DFT results

Q: What does PBE give for orthorhombic InGaPAs [Pmm2] (-1.5% biaxial strain in the (001) plane)?
A: The volume is 25 Å³ per atom.

Task: estimate the PBEsol result for In2AsSb [P-4m2] (remark: without LO-TO splitting).
Answer: highest phonon wavenumber at q = 0 (without LO–TO splitting) 196 cm-1

Q: What does PBE give for orthorhombic CaAgO2 [Cmme] (remark: doubtful: it includes the strain energy of another functional's geometry)?
A: The formation energy from the elements is -1.5 eV atom⁻¹.

Q: What does MACE-MPA-0 (machine-learned potential) give for monoclinic Ba2YCu5S6 [C2/m] (+0.75% biaxial strain in the (100) plane)?
A: The total energy per atom referenced to zero strain is 0.782 meV/atom and the mean in-plane normal stress in the tension-positive convention is 0.797 GPa.

Task: estimate the optB86b-vdW result for zinc blende CuBr (+1% uniaxial strain along [111]) (remark: without LO-TO splitting).
Answer: highest phonon wavenumber at q = 0 (without LO–TO splitting) 134 cm-1
As measured, unstrained CuBr (F-43m) has a highest zone-centre phonon of 135 cm⁻¹ (77 K, inelastic neutron scattering).

Task: estimate the r2SCAN result for tetragonal CaS2 [I4/mmm].
Answer: calculated band gap 1.5 eV

Task: estimate the r2SCAN+rVV10 result for W2S3Se [Pmm2] (+1% uniaxial strain along [001]).
Answer: calculated band gap 1.0 eV

Q: What does revTPSS give for IrCo3 [P-6m2] (-1% biaxial strain in the (0001) plane)?
A: The calculated band gap is 0.0 eV.

Task: estimate the PBEsol result for orthorhombic Fe2PtNi [Cmmm].
Answer: formation energy from the elements -0.1 eV atom⁻¹

Q: What does PBEsol give for hexagonal Na3As [P63/mmc]?
A: The GH is 13.89 GPa, the VRH-averaged elastic modulus E is 34.79 GPa, the elastic stiffness coefficient c11 is 46.33 GPa, the elastic stiffness coefficient c12 is 19.39 GPa, the elastic stiffness coefficient c13 is 5.88 GPa and the elastic stiffness coefficient c33 is 56.19 GPa.

Q: What does PBE give for NiCoAl2 [P4/mmm] (on the lattice of RhCoAl2)?
A: The net spin moment is 0.1 μB per atom.

Q: What does SevenNet-0 (machine-learned potential) give for tetragonal SbS2F [P42/mmc]?
A: The formation energy from the elements is -0.2 eV atom⁻¹.

Task: estimate the r2SCAN result for monoclinic KLiTaNbO6 [C2] (remark: doubtful: it includes the strain energy of another functional's geometry).
Answer: formation energy from the elements -2.8 eV atom⁻¹

Q: What does PBEsol give for hexagonal Sc2InP3 [P-6m2]?
A: The formation energy from the elements is -0.9 eV atom⁻¹.

Task: estimate the PBE result for CsLiAu2 [P4/mmm] (at 2 GPa) (remark: doubtful).
Answer: density of electronic states g(E) within roughly 0.2 eV on either side of the Fermi level 0.118 states/eV per atom

Q: What does PBE+D3(BJ) give for trigonal GaAlAs2 [P3m1] (-1.6% biaxial strain in the (0001) plane) (remark: without LO-TO splitting)?
A: The highest phonon wavenumber at q = 0 (without LO–TO splitting) is 370 cm-1.

Q: What does PBE+D3(BJ) give for tetragonal SnOS [P4/nmm]?
A: The density of electronic states g(E) within roughly 0.2 eV on either side of the Fermi level is 0.437 states/eV per atom.

Task: estimate the PBE result for orthorhombic Sc5Ni4Si2P4 [Immm].
Answer: maximum site-projected spin moment 0.190 Bohr magnetons

Task: estimate the PET-OMat-S (machine-learned potential) result for trigonal Nb2Ge [P-3m1].
Answer: bulk modulus K 152 GPa

Task: estimate the WC result for rhombohedral InAlN2 [R3m] (at 6 GPa).
Answer: volume 13 Å³ per atom

Task: estimate the WC result for tetragonal SrPbHf2O6 [P4/mmm].
Answer: calculated lowest direct band-gap energy E_dir 3.232 eV

Task: estimate the PBE+U result for CoBi2O4 [P42/mbc].
Answer: unit-cell edge length a 8.527 Å and c lattice constant 6.472 Å

Task: estimate the PBEsol result for CoAl7 [P2/m] (+1.5% biaxial strain in the (001) plane).
Answer: density of electronic states g(E) within roughly 0.2 eV on either side of the Fermi level 0.465 states/eV per atom, total energy per atom referenced to zero strain 2.631 meV/atom and mean in-plane normal stress in the tension-positive convention 2.165 GPa

Q: What does WC give for rock salt PbTe [Fm-3m]?
A: The volume is 33 Å³ per atom.
Measurements on PbTe (Fm-3m) find a volume of 33.90 Å³/atom (diffraction).

Q: What does PW91 give for Hf2ZrTiO8 [Cmm2] (-3% uniaxial strain along [100])?
A: The harmonic average of the effective mass of holes over crystal directions is 1.997 mₑ.

Task: estimate the r2SCAN+D3(BJ) result for rhombohedral InGa2AlAs4 [R3m].
Answer: volume 24 Å³ per atom

Task: estimate the MACE-MPA-0 (machine-learned potential) result for orthorhombic Fe3PtPd4Ni4 [Pmm2].
Answer: formation energy from the elements -0.1 eV atom⁻¹

Task: estimate the RPBE result for orthorhombic Pt3Cd3Ga2 [Pmm2].
Answer: density of electronic states g(E) within roughly 0.2 eV on either side of the Fermi level 0.317 states/eV per atom

Task: estimate the optB88-vdW result for orthorhombic TaTi2VSi4 [Pmm2] (at 8 GPa).
Answer: volume 14 Å³ per atom

Task: estimate the PET-OMat-S (machine-learned potential) result for orthorhombic In3P2As [Imm2].
Answer: volume 27 Å³ per atom

Q: What does HSE06@PBE give for wurtzite BeSe [P63mc] (-1.5% biaxial strain in the (0001) plane)?
A: The calculated band gap is 3.9 eV.
When unstrained BeSe (F-43m) is measured, the band gap is 4.2 eV.

Q: What does rVV10 give for SbBN2 [C2/m] (+1.2% biaxial strain in the (100) plane)?
A: The calculated lowest direct band-gap energy E_dir is 0.818 eV.